DFT results

With DFT-PBEsol, we obtain for tetragonal WO3 (P4/ncc, No. 130) (-0.75% uniaxial deformation along [001]) (remark: doubtful: the reference from which the result counts may be unsound) a ΔE vs. the undeformed cell of -0.734 meV per atom. With AM05, we obtain for hexagonal Cs6AgAuS2 (P-6m2, No. 187) a hole effective mass (harmonic mean over directions) of 3.237 m_0. Calculations on monoclinic C6H8N2O2Te (P21/c, No. 14) with HSE06+D3(BJ) (remark: doubtful: it includes the strain energy of another functional's geometry) yield a formation energy from the elements of -0.10 eV/atom. With vdW-DF-cx, we obtain for hexagonal La2PdAs2 (P63/mmc, No. 194) (1.5 GPa) an average volume per atom of 24.5 Å3/atom. Calculations on orthorhombic ZrNbZn6 (Cmmm, No. 65) (ordered Cmmm structure) with hybrid DFT (HSE06) (remark: doubtful: it includes the strain energy of another functional's geometry) yield a formation energy from the elements of -0.21 eV/atom. Calculations on trigonal ordered MoPtS2.5Te1.5 (P3m1, No. 156) with DFT (r2SCAN) yield a DOS within ~0.4 eV of EF of 0.424 states/eV per atom. With hybrid DFT (HSE06), we obtain for hexagonal ordered Cd0.5Zn0.5S0.5Se0.5 (P63mc, No. 186) (ε_biax = +2% in the (10-10) plane) a theoretical Eg (direct) of 2.040 eV, a ΔE vs. the undeformed cell of 5.320 meV per atom and a ⟨σ∥⟩ (tension positive) of 1.919 GPa. In the lab, Cd0.5Zn0.5S0.5Se0.5 (wurtzite, P63mc) shows a band gap of 2.43 eV (film, 300 K, optical transmission). With DFT-PBEsol, we obtain for orthorhombic Lu2ZnNi2 (Immm, No. 71) a DOS within ~0.2 eV of EF of 0.584 states/eV per atom. With MACE-MPA-0 (machine-learned potential), we obtain for rhombohedral Sc2TiSbO6 (R3, No. 146) an average volume per atom of 12.5 Å3/atom. Calculations on rhombohedral KBiSn2O6 (R3, No. 146) with hybrid DFT (HSE06) yield a formation energy from the elements of -1.56 eV/atom. Calculations on rhombohedral TlCrF6 (R-3, No. 148) (ε_biax = -0.75% in the (0001) plane) with r2SCAN+rVV10 yield a total magnetic moment per atom of 0.38 μ_B/atom. With vdW-DF-cx, we obtain for trigonal In5GaN5As (P3m1, No. 156) a DOS within ~0.4 eV of EF of 0.111 states/eV per atom. Calculations on tetragonal MnFe4Co2Pt (I4/mmm, No. 139) with hybrid DFT (HSE06) yield a theoretical band-gap energy of 0.00 eV. Calculations on tetragonal CaNbNO2 (I4/mcm, No. 140) with PET-OMat-S (machine-learned potential) (remark: without LO-TO splitting) yield a highest Γ-point phonon frequency of 879 cm-1. With PET-OMat-S (machine-learned potential), we obtain for Li2Lu2Pd2SiGe (R3m) an average volume per atom of 16.4 Å3/atom. With DFT (r2SCAN), we obtain for α-La2WO6 (ε_biax = -2.25% in the (001) plane) a CBM effective mass of 1.48 m_0. With GFN1-xTB (tight binding), we obtain for rhombohedral Ge5Si8C (R3m, No. 160) (biaxially strained by -3% in the (0001) plane, cell otherwise fixed) a DOS within ~0.4 eV of EF of 0.110 states/eV per atom, a ΔE vs. the undeformed cell of 29.46 meV per atom and a ⟨σ∥⟩ (tension positive) of -7.540 GPa. With PET-OMat-S (machine-learned potential), we obtain for orthorhombic MnPd11 (Immm, No. 71) (ε_biax = +0.8% in the (001) plane) (remark: not the ground state) a ΔE vs. the undeformed cell of 0.653 meV per atom and a ⟨σ∥⟩ (tension positive) of 0.857 GPa. Calculations on hexagonal Pd2Ge3 (P63/mmc, No. 194) with rev-vdW-DF2 yield a DOS within ~0.2 eV of EF of 0.389 states/eV per atom. With SCAN+rVV10, we obtain for LiPtSn (F-43m) a formation energy from the elements of -0.69 eV/atom. With AM05, we obtain for tetragonal Pb4MgS3Se2 (I4mm, No. 107) (applied [100]–[001] shear of +1.5%) (remark: doubtful: the cells may differ in a second way, such as a distortion that only some of them made, so their differences needn't come from the stated change) a theoretical Eg (direct) of 0.804 eV. With DFT-PBEsol, we obtain for tetragonal BeCu2GeTe4 (I-4, No. 82) a formation energy from the elements of -0.11 eV/atom. Calculations on rhombohedral Fe3Co2Al3 (R3m, No. 160) with MACE-MPA-0 (machine-learned potential) yield a lowest zone-center optical phonon frequency (negative if imaginary) of 153.2 cm-1. With hybrid DFT (HSE06), we obtain for orthorhombic PbCd3SeTe3 (Pmm2, No. 25) an average volume per atom of 36.5 Å3/atom.